Calculated properties

## famatinite Cu3SbS4, +1.5% shear strain between [110] and [001]
GGA-PBEsol results
mean distance to the nearest neighbour: 2.284 Å
shortest distance from Cu to its first shell of neighbours: 2.258 Å
longest distance from Cu to its first shell of neighbours: 2.266 Å

## CuAl3 [I4/mmm]
r²SCAN results
density of states within about 0.2 eV of the Fermi level: 0.339 states/eV per atom
mean Fermi velocity: 12.38 10⁵ m/s

## ordered Si0.5Ge0.5O2 [I4_1md]
PET-OMAD-S (machine-learned potential) results
bulk modulus: 253 GPa

## Li2AuIn [F-43m]
GGA-PBEsol results
density: 8.143 g/cm³
mean distance to the nearest neighbour: 2.784 Å
lattice constant a: 6.428 Å
mean distance from the Au site to its 8 nearest neighbours: 2.784 Å
measured: a = 6.466 Å (diffraction)